DFT-PBE run on ordered Mg0.5Zn0.5O [P-4m2, no. 115], under biaxial strain of +1% in the (001) plane, other dimensions fixed finished: computed direct gap Eg,dir = 1.854 eV; vs measured: Mg0.5Zn0.5O (alloy, P63mc): band gap = 4.5 eV (film)
PBE0@PBE run on barium hafnium oxide (Ba4HfO6) [R-3c, no. 167], (0001) biaxial strain, ε = -0.5% finished: computed direct gap Eg,dir = 5.408 eV